Simulation summary

DFT-PBEsol run on orthorhombic ordered Si0.5Sn0.5 (100) surface in #44, 4.2 Å film, hydrogen-capped finished: ionization energy = 4.92 eV
DFT (LDA) run on rhombohedral As2BeSn (11-20) surface in #160, 8.0 Å film finished: ionization energy = 5.12 eV
DFT-PBEsol run on rock-salt CsF in Fm-3m, (110) surface, 17.1 Å film finished: ionization energy = 5.20 eV
DFT-PBEsol run on trigonal ordered MgS0.5Te0.5 (11-20) surface in #156, 8.6 Å film finished: ionization energy = 5.82 eV
TPSS run on tetragonal NNb (110) surface in #109, 5.1 Å film finished: ionization energy = 2.86 eV
DFT-PBEsol run on monoclinic ordered Hf0.5Zr0.5S2 in #10, two-dimensional (2D) nanosheet, 3 layers finished: ionization energy = 6.33 eV
DFT-PBEsol run on orthorhombic HfO3Sr (100) surface in #62, 11.5 Å film finished: ionization energy = 5.87 eV
DFT (r2SCAN) run on rhombohedral ordered AlP0.6As0.4 (11-20) surface in #160, 5.9 Å film finished: ionization energy = 5.69 eV
DFT-PBE run on beta-Ge3N4 in P63/m, (0001) surface, 7.7 Å film finished: ionization energy = 6.03 eV
PBE+D3 run on stishovite (O2Si), (110) face, 9.0 Å film finished: ionization energy = 7.76 eV; vs measured: O2Si (amorphous): ionisation energy 9.4 eV
DFT-PBE run on Ga3AsSb2 in P3m1, (11-20) surface, 4.2 Å film finished: ionization energy = 4.91 eV
DFT (r2SCAN) run on monoclinic GaIn2N6Sc3 (100) surface in #12, 14.5 Å film finished: ionization energy = 4.14 eV
DFT-PBE run on rhombohedral MgPbSeTe (11-20) surface in #160, 8.5 Å film finished: ionization energy = 5.08 eV
DFT-PBE run on WSeTe, neutral Te vacancy in a sheet, 36-atom cell (remark: doubtful) finished: ionization energy = 4.84 eV
DFT-PBEsol run on cubic O4SiZr (110) surface in #216, 5.8 Å film finished: ionization energy = 5.38 eV
DFT (r2SCAN) run on rhombohedral KS2Y (11-20) surface in #166, 6.1 Å film finished: ionization energy = 4.46 eV
DFT-PBE run on tetragonal AgInTe2 (100) surface in #113, 7.3 Å film finished: ionization energy = 5.08 eV
PBE+D3(BJ) run on trigonal SSeSn in #156, two-dimensional (2D) nanosheet, 3 layers (remark: doubtful) finished: ionization energy = 5.81 eV
DFT (LDA) run on S2W, neutral W_S center in a sheet, 36-atom cell (remark: doubtful) finished: ionization energy = 4.86 eV
MS2 run on GeSe, two-dimensional (2D) nanosheet finished: ionization energy = 4.51 eV
DFT (LDA) run on trigonal Ge3Si2Sn (11-20) surface in #156, 8.2 Å film, hydrogen-capped finished: ionization energy = 4.63 eV
rVV10 run on orthorhombic GeS, two-dimensional (2D) nanosheet, 1 layer finished: ionization energy = 5.13 eV; vs measured: GeS (orthorhombic (GeS-type, Pnma)): ionisation energy 5.7 eV (photoemission)
r2SCAN+D3(BJ) run on tetragonal HfO6SnSr2 (100) surface in #87, 8.5 Å film finished: ionization energy = 6.25 eV
r2SCAN+D3(BJ)-ATM run on monoclinic ordered Cd0.5Mg0.5Cl2 in #12, two-dimensional (2D) nanosheet, 5 layers finished: ionization energy = 8.22 eV